Simulation summary

According to PET-OMat-S (machine-learned potential), Ca2MgNP (P4/mmm) has an enthalpy of formation of -0.95 eV atom⁻¹.
At the CAM-B3LYP+SOC level, HgZn3Se2Te2 (#160) shows a cell volume per atom of 27.6 Å3/atom.
At the rev-vdW-DF2 level, ScRhCuAu (#47) (same cell size and shape as ScRhPtAu) shows an electronic density of states near the Fermi level (within about 0.2 eV) of 0.198 states/eV per atom and an avg. Fermi velocity v_F of 5.377 10⁵ m/s.
According to B3LYP, AlYO3 (#11) has a computed minimum vertical band gap of 4.701 eV.
According to EAM (force field), Pt2AgAu (#10) (biaxially strained by -1% in the (001) plane) has a lowest zone-centre optic mode frequency (negative when imaginary) of 52.66 cm^-1.
According to DFT-PBEsol, Ag2PbBr4 (#12) (biaxially strained by +1.5% in the (010) plane) has a ΔE vs. the undeformed cell of 0.756 meV atom⁻¹ and an average in-plane stress (tensile positive) of 0.248 GPa.
According to PET-MAD-S 1.6 (machine-learned potential), BAl2PAs2 (I-4m2) has an isotropic shear modulus μ (Hill approximation) of 57.83 GPa, an E_VRH of 141.6 GPa, an elastic constant C11 of 166.6 GPa, an elastic constant C12 of 26.18 GPa, an elastic constant C13 of 56.76 GPa and an elastic constant C33 of 158.7 GPa.
At the DFT (LDA) level, Cd4ZnSeTe4 (#119) (biaxially strained by -0.75% in the (001) plane) shows a cell volume per atom of 31.0 Å3/atom.
At the DFT-PBEsol level, magnesium germanium diarsenide (MgGeAs2) (#122) (remark: doubtful) shows an ε_s of 14.5.
According to PET-OMAD-S (machine-learned potential), TaPd (P4/nmm) has an enthalpy of formation of -0.37 eV atom⁻¹.
According to DFT-PBEsol, HfSi3C4 (#115) has a computed energy gap of 0.53 eV.
Measurements on CuInTe2 (I-42d) find a formation enthalpy of -107.1 kJ/mol. At the DFT-r2SCAN level, CuAu-ordered copper indium ditelluride (#115) shows an enthalpy of formation of -0.36 eV atom⁻¹.
At the PBE0 level, Rb2Pt (Fm-3m) (on the lattice of K2Pt) shows a computed minimum vertical band gap of 2.985 eV.
At the SOGGA level, B2AsSb (#160) (under uniaxial strain of -3% in the [1-100] direction) shows a ΔE vs. the undeformed cell of 11.14 meV atom⁻¹ and a stress along the uniaxial loading direction (positive for tension) of -7.604 GPa.
At the DFT-r2SCAN level, Li2BeSnS4 (#82) shows a lowest zone-centre optic mode frequency (negative when imaginary) of 127.2 cm^-1, an average high-frequency dielectric constant of 4.723, a zero-frequency electronic refractive index (directional average) of 2.173 and a Δn (n_e − n_o) of 0.079.
According to MACE-MPA-0 (machine-learned potential), SrAu2O2 (#141) has an enthalpy of formation of -1.21 eV atom⁻¹.
At the HISS level, BaAuGaSn2 (#107) shows a cell volume per atom of 25.9 Å3/atom.
At the GAM level, CsKAgSb (#40) shows an enthalpy of formation of -0.26 eV atom⁻¹.
In the lab, Bi2O2Se (I4/mmm) shows a volume of 18.49 Å³/atom (diffraction). At the DFT-HSE06 level, bismuth oxyselenide (Bi2O2Se) (#139) shows a cell volume per atom of 18.4 Å3/atom.
At the DFT-HSE06 level, Ba2SrTiSn2O9 (#164) shows a cell volume per atom of 13.3 Å3/atom.
According to CAM-B3LYP, BaSr2MgSi2O8 (P-3m1) (on the lattice of BaCa2MgSi2O8) has a computed energy gap of 10.35 eV.
At the optB88-vdW level, LaZr2Ir2 (#139) (under an applied pressure of 3 GPa) shows a cell volume per atom of 22.5 Å3/atom.
At the DFT-PBEsol level, KInS2 (I-4m2) shows an elastic constant C13 of 17.65 GPa, an elastic constant C33 of 60.30 GPa, an elastic constant C44 of 12.62 GPa, a VRH Poisson's ratio of 0.310, a longitudinal sound speed in the polycrystalline material of 3.908 km/s and a transverse sound velocity v_t of the polycrystalline aggregate of 2.051 km/s.
When KN3 (I4/mcm) is measured, the highest zone-centre phonon is 2030 cm⁻¹ (powder, IR spectroscopy). According to DFT (LDA), KN3 (R-3m) (remark: without LO-TO splitting) has a highest phonon wavenumber at q = 0 (without LO–TO splitting) of 2177 cm^-1.
According to DFT-PBEsol, CaScTaIr2 (#119) has a B_0 of 135 GPa.
According to mBJ, TaIrGe (#216) has a m_h* (harmonic average over directions) of 0.668 m0.
At the DFT-HSE06 level, GdPd2In (#71) shows a computed energy gap of 0.00 eV.
According to DFT (LDA), Ga2Se2Te (R-3m) (+0.5% biaxial strain in the (0001) plane) has an electronic density of states near the Fermi level (within about 0.2 eV) of 0.307 states/eV per atom, a ΔE vs. the undeformed cell of 0.433 meV atom⁻¹ and an average in-plane stress (tensile positive) of 0.640 GPa.
At the HISS level, BiCuO4 (#65) (remark: doubtful: it relaxed to a cell whose proportions differ from the given one's by over 8%; without LO-TO splitting) shows a highest phonon wavenumber at q = 0 (without LO–TO splitting) of 776 cm^-1.
At the LAK level, AgMg2GaSe4 (#121) (remark: doubtful: it includes the strain energy of another functional's geometry) shows an enthalpy of formation of -1.00 eV atom⁻¹.
In the lab, CdGa2S4 (I-4) shows a volume of 22.37 Å³/atom (diffraction). According to HSE03, cadmium gallium sulfide (CdGa2S4) (#111) has a cell volume per atom of 22.9 Å3/atom.
According to PET-OMat-S (machine-learned potential), Ge3Sb4 (#227) has a cell volume per atom of 29.4 Å3/atom.